DFT results

| Compound | Symmetry | Method | Result | lab value |
|---|---|---|---|---|
| Au8AgIn2 intermetallic | Immm | EV93 | DOS within ~0.4 eV of EF 0.318 states/eV per atom | - |
| A15 Mo3Si | Pm-3n | RPA@r2SCAN | E_f -0.28 eV per atom | formation enthalpy -125.2 kJ/mol (298 K, combustion calorimetry) |
| barium magnesium yttrium oxide BaMgY2O5 | Immm | GGA-PBEsol | E_f -3.27 eV per atom | - |
| SrZn2In intermetallic | R3m | r²SCAN | calculated bandgap energy 0.00 eV | - |